Computed values

According to r2SCAN meta-GGA, WO₃ [No. 113] (-1.6% uniaxial strain along [001]) has a cell parameter a of 7.639 Å, a c lattice constant of 3.829 Å, a mass per unit volume of 6.892 g/cm3, an average nearest-neighbour interatomic distance of 1.802 Å, a minimum distance from W to its nearest neighbors of 1.797 Å and a longest W bond length in the first coordination shell of 2.050 Å. Experiment gives unstrained WO3 (P21/c) a density of 7.16 g/cm³.
At the PET-OMat-S (machine-learned potential) level, Ni₄Os [No. 71] shows a bulk modulus B of 232 GPa.
According to MACE-MPA-0 (machine-learned potential), GaHg₂AgTe₄ [No. 82] has a single-crystal elastic constant C44 of 19.17 GPa, a Hill-averaged Poisson ratio of 0.331, a polycrystalline longitudinal sound velocity of 2.818 km/s, a shear sound speed (polycrystalline) of 1.415 km/s and a Debye temperature from elastic wave velocities of 145.1 K.
At the AM05 level, Cd₃MnMg₄S₄Te₄ [No. 8] shows a maximum local spin moment of 4.428 Bohr magnetons.
According to r2SCAN+D3(BJ)-ATM, SnCdCs₂TeSe₃ [No. 4] has a CBM effective mass of 0.92 m_e.
According to r2SCAN+D3(BJ), C₂₀H₁₆Br₂ [No. 2] (at 4.5 GPa) has a CBM effective mass of 1.12 m_e.
According to r2SCAN meta-GGA, SnPt₄Sr₂GeSi₂ [No. 115] (at 8 GPa) has a cell parameter a of 4.289 Å, a c lattice constant of 10.13 Å, a mass per unit volume of 10.73 g/cm3, an average nearest-neighbour interatomic distance of 2.599 Å, a minimum distance from Si to its nearest neighbors of 2.348 Å and a longest Si bond length in the first coordination shell of 2.452 Å.
According to HSE06 hybrid DFT, alpha-B [R-3m] (+2.4% biaxial strain in the (11-20) plane) has a calculated energy gap of 1.9 eV. As measured, unstrained B (phase not stated) has a band gap of 1.55 eV (298 K).
According to MACE-MPA-0 (machine-learned potential), RuSrBa₂S₆ [No. 148] (remark: without LO-TO splitting) has a highest Γ-point phonon frequency of 352 cm^-1.
At the HSE06 hybrid DFT level, CrNb₃ [No. 123] shows a calculated energy gap of 0.0 eV.
According to HSE12s, Ga₃CoSc₃Ge₂ [No. 189] (-0.75% uniaxial strain along [1-100]) has a volume of 17 A^3/atom.
At the DFT-LDA level, AlAu₄Mg₃ [No. 139] shows a near-Fermi-level density of states (DOS, window half-width ≈ 0.2 eV) of 0.249 states/eV per atom.
According to HSE06 hybrid DFT, alpha-Co [No. 194] (-1.6% uniaxial strain along [1-100]) has a near-Fermi-level density of states (DOS, window half-width ≈ 0.2 eV) of 0.514 states/eV per atom, a near-EF spin polarization of -62.86 % and a maximum local spin moment of 2.044 Bohr magnetons. Experiment gives unstrained Co (P63/mmc) an ordered moment of 1.71 μB (powder, for Co).
According to HSE06 hybrid DFT, SnPt₆Ta [No. 123] has a formation energy from the elements of -0.7 eV atom⁻¹.
At the DFT (PBEsol) level, PbAuSeF [No. 129] shows a single-crystal elastic constant C13 of 60.65 GPa, a single-crystal elastic constant C33 of 77.04 GPa, a single-crystal elastic constant C44 of 26.44 GPa, a Hill-averaged Poisson ratio of 0.349, a polycrystalline longitudinal sound velocity of 3.156 km/s and a shear sound speed (polycrystalline) of 1.520 km/s.
According to r2SCAN meta-GGA, Pd₄SiGe₃ [No. 25] has a near-Fermi-level density of states (DOS, window half-width ≈ 0.2 eV) of 0.652 states/eV per atom.
At the PET-OMat-S (machine-learned potential) level, SnGe₁₄Si [No. 156] shows a formation energy from the elements of 0.0 eV atom⁻¹.
According to HSE06+D3(BJ), C₃H₆N₈ [No. 2] (at 2 GPa) has a calculated energy gap of 5.2 eV.
According to EAM (force field), TiCu3 [Fm-3m] has a single-crystal elastic constant C11 of 102.3 GPa, a single-crystal elastic constant C12 of 107.1 GPa and a single-crystal elastic constant C44 of 77.94 GPa.
At the DFT (PBEsol) level, Ag₂MgGeTe₄ [No. 42] shows a volume of 31 A^3/atom.
At the B1WC level, ZnPb₄S₅ [No. 79] (on the lattice of Pb4CdS5) shows a calculated energy gap of 1.9 eV.
According to r2SCAN meta-GGA, GaCo₂Ir₂Mn₂Si [No. 115] (+0.75% biaxial strain in the (001) plane) has a net magnetic moment μ of 1.1 μ_B/atom.
At the DFT (PBEsol) level, Pb₅Mg₂S₅Se₂ [No. 8] shows a CBM effective mass of 0.23 m_e.
According to MACE-MPA-0 (machine-learned potential), Mo₅NbTi [No. 42] (+0.5% uniaxial strain along [010]) has an energy difference ΔE with respect to the unstrained lattice of 0.266 meV atom⁻¹ and a tension-positive uniaxial stress of 1.055 GPa.
At the EV93 level, OsN₃O₃Br [No. 186] (remark: doubtful) shows an ε∞ (isotropic average) of 3.066 and a static refractive index n(0) averaged over directions of 1.751.
According to DFT (PBEsol), NiW₂ [No. 140] has a volume of 14 A^3/atom.
According to HSE06 hybrid DFT, Cu₄CoNb [No. 216] has a volume of 12 A^3/atom.
According to DFT-LDA, CoCr₃ [No. 223] has a net magnetic moment μ of 0.1 μ_B/atom.
According to HSE06 hybrid DFT, Pt₂Co₄Fe₂Mn [No. 156] has a near-Fermi-level density of states (DOS, window half-width ≈ 0.2 eV) of 0.324 states/eV per atom, a near-EF spin polarization of -23.40 % and a maximum local spin moment of 3.668 Bohr magnetons.
At the DFT-LDA level, GaLiS₂ [No. 122] shows a single-crystal elastic constant C33 of 69.78 GPa, a single-crystal elastic constant C44 of 34.36 GPa, a Hill-averaged Poisson ratio of 0.307, a polycrystalline longitudinal sound velocity of 5.118 km/s, a shear sound speed (polycrystalline) of 2.701 km/s and a Debye temperature from elastic wave velocities of 335.5 K.
According to DFT-LDA, OsLiCsO₄ [No. 82] (remark: doubtful: it includes the strain energy of another functional's geometry) has a formation energy from the elements of -1.6 eV atom⁻¹.
At the HSE06 hybrid DFT level, Bi₂Hf₆As [No. 189] shows a formation energy from the elements of -0.4 eV atom⁻¹.